{"compound": "TiAsCl", "space_group": "P3m1", "system": "sheet, layer count 1", "method": "PBEsol", "remark": "doubtful: it includes the strain energy of another functional's geometry", "ΔEf [eV atom⁻¹]": -0.9}
{"compound": "In5GaSe6", "system": "sheet", "method": "PBE", "remark": "doubtful: it includes the strain energy of another functional's geometry", "ΔEf [eV atom⁻¹]": -0.5}
{"compound": "TiOBr", "space_group": "Pmmn", "system": "sheet, layer count 1", "method": "LDA", "ΔEf [eV atom⁻¹]": -2.5}
{"compound": "tetragonal PdF2", "method": "PBE", "ΔEf [eV atom⁻¹]": -1.2, "experimental value": "formation enthalpy = -495 kJ/mol (at 298 K, by solution calorimetry)"}
{"compound": "CoNiSi4", "space_group": "P4/mmm", "method": "MACE-MPA-0 (machine-learned potential)", "ΔEf [eV atom⁻¹]": -0.4}
{"compound": "PtSe2", "space_group": "Pa-3", "method": "MACE-MPA-0 (machine-learned potential)", "ΔEf [eV atom⁻¹]": -0.2}
{"compound": "SbPO4", "space_group": "P21/m", "method": "MACE-MPA-0 (machine-learned potential)", "remark": "doubtful: it includes the strain energy of another functional's geometry", "ΔEf [eV atom⁻¹]": -2.1}
{"compound": "ZnGeO3", "space_group": "R32", "method": "MACE-MPA-0 (machine-learned potential)", "ΔEf [eV atom⁻¹]": -1.6}
{"compound": "HfZrSe2Te2", "space_group": "Pm", "system": "sheet, layer count 1", "method": "PET-OMat-S (machine-learned potential)", "remark": "doubtful: it includes the strain energy of another functional's geometry", "ΔEf [eV atom⁻¹]": -1.1}
{"compound": "MoP", "space_group": "P-6m2", "method": "RPBE", "remark": "doubtful: it includes the strain energy of another functional's geometry", "ΔEf [eV atom⁻¹]": -0.6}
{"compound": "TaNbO5", "space_group": "P21/m", "method": "PBE", "remark": "doubtful: it includes the strain energy of another functional's geometry", "ΔEf [eV atom⁻¹]": -2.8}
{"compound": "Ta3Ti2C5", "space_group": "C2/m", "method": "PBE", "remark": "doubtful: it includes the strain energy of another functional's geometry", "ΔEf [eV atom⁻¹]": -0.8}
{"compound": "Be9Mg2Ga", "space_group": "P-62m", "method": "r2SCAN", "ΔEf [eV atom⁻¹]": 0.4}
{"compound": "LiGaS2", "space_group": "R3m", "method": "PBE", "ΔEf [eV atom⁻¹]": -0.9}
{"compound": "CrFe4B2Si", "space_group": "I4/mcm", "method": "PBEsol", "ΔEf [eV atom⁻¹]": -0.4}
{"compound": "Al3Se2S", "system": "sheet", "method": "PET-OMat-S (machine-learned potential)", "ΔEf [eV atom⁻¹]": -0.8}
{"compound": "AgCu5Sn2", "space_group": "Pmm2", "method": "PBEsol", "ΔEf [eV atom⁻¹]": 0.0}
{"compound": "In2GaAlSb4", "space_group": "I-42m", "method": "PET-MAD-S 1.6 (machine-learned potential)", "ΔEf [eV atom⁻¹]": -0.2}
{"compound": "Sn2Si4C5Ge", "space_group": "Pm", "method": "PET-MAD-S 1.6 (machine-learned potential)", "ΔEf [eV atom⁻¹]": 0.3}
{"compound": "Ru4GeSi3", "space_group": "R3", "method": "vdW-DF-cx", "remark": "doubtful: it includes the strain energy of another functional's geometry", "ΔEf [eV atom⁻¹]": -0.5}
{"compound": "B2 CoAl", "space_group": "Pm-3m", "method": "RPBE", "remark": "doubtful: it includes the strain energy of another functional's geometry", "ΔEf [eV atom⁻¹]": -0.5, "experimental value": "formation enthalpy = -108.4 kJ/mol (B2)"}
{"compound": "Nb2O5", "space_group": "Pmmn", "method": "PBEsol", "ΔEf [eV atom⁻¹]": -2.7, "experimental value": "Nb2O5 (phase not stated): formation enthalpy = -1903.3 kJ/mol"}
{"compound": "Al5InTe3Se3", "system": "sheet", "method": "LAK", "remark": "doubtful: it includes the strain energy of another functional's geometry", "ΔEf [eV atom⁻¹]": -0.6}
{"compound": "NbSnSe2S2", "space_group": "P2/m", "method": "LDA", "remark": "doubtful: it includes the strain energy of another functional's geometry", "ΔEf [eV atom⁻¹]": -0.7}
{"compound": "Mn3Co3Sn2", "space_group": "Amm2", "method": "PBEsol", "remark": "doubtful: it includes the strain energy of another functional's geometry", "ΔEf [eV atom⁻¹]": 0.1}
{"compound": "TiOCl", "space_group": "Pmmn", "method": "r2SCAN+D3(BJ)", "ΔEf [eV atom⁻¹]": -2.6, "experimental value": "formation enthalpy = -180 kcal/mol (298 K)"}
{"compound": "MgAl2H8", "space_group": "P-3m1", "system": "sheet, layer count 1", "method": "SevenNet-0+D3(BJ) (machine-learned potential)", "ΔEf [eV atom⁻¹]": 0.0}
{"compound": "LaCuPt4", "space_group": "Cmmm", "method": "r2SCAN", "ΔEf [eV atom⁻¹]": -0.8}
{"compound": "ZrTi5O6", "space_group": "P-6", "method": "MACE-MPA-0 (machine-learned potential)", "ΔEf [eV atom⁻¹]": -2.5}
{"compound": "In3GaSbP3", "space_group": "R3m", "method": "LDA", "ΔEf [eV atom⁻¹]": -0.2}
{"compound": "InAlS3", "space_group": "R3c", "method": "MACE-MPA-0 (machine-learned potential)", "ΔEf [eV atom⁻¹]": -0.7}
{"compound": "WCSe", "space_group": "Pmn21", "system": "sheet, layer count 1", "method": "PBE+D3(BJ)", "ΔEf [eV atom⁻¹]": 0.6}